Computed values

Compound	Space group	Case	Functional	Bulk modulus B_0 [GPa]	measured
cubic scandium indium tin carbide Sc6InSnC2	Fm-3m	-	vdW-DF2	90	-
tetragonal ordered AlP0.5Sb0.5	P-4m2	-2% [100] uniaxial strain	DFT-PBEsol	70	-
zinc-blende CdTe	F-43m	-	DFT-PBEsol	42	bulk modulus = 42.4 GPa
cubic intermetallic AuAl2	Fm-3m	same cell size and shape as PtAl2	DFT-PBE	137	-
tetragonal yttrium gallium nitride YGaN2	P-4m2	-	DFT-PBEsol	137	-
TaRuRhAl	P4mm	-	DFT-PBEsol	236	-
antifluorite K2Te	-	(001)-plane biaxial strain: -2%	DFT-PBEsol	16	-
AlB2-type ZrB2	-	pressurized to 7.5 GPa	DFT-PBEsol	280	ZrB2 (P6/mmm) at ambient pressure: bulk modulus = 218 GPa
zincite (ZnO)	-	(0001)-plane biaxial strain: +3.6%	DFT-PBEsol	123	unstrained ZnO (zincite, P63mc): bulk modulus = 142.6 GPa (single crystal, 298 K, adiabatic, constant electric field)
zinc-blende InSb	F-43m	-	PET-OMAD-S (machine-learned potential)	49	bulk modulus = 47.3 GPa
antifluorite Rb2S	Fm-3m	at 4 GPa	DFT-PBEsol	34	-
rhombohedral hafnium magnesium boride Hf2MgB6	R-3m	-	PET-OMAD-S (machine-learned potential)	206	-